Computed values

compound & symmetry & system & experimental value & theory & result \\
\hline
cubic YAu$_{2}$Tl & Fm$\bar{3}$m & - & - & DFT-LDA & near-Fermi-level density of states (DOS, window half-width ≈ 0.2 eV) 0.452 states/eV per atom; Fermi velocity averaged over the Fermi surface 8.416 10⁵ m/s \\
monoclinic ZnSnO$_{3}$ & C2/m & +4.5% [001] uniaxial strain & unstrained ZnSnO3 (R-3): optical gap 3.7 eV (at an unstated temperature, by optical absorption) & HSE06@PBE & calculated E$_{g}$ 2.42 eV \\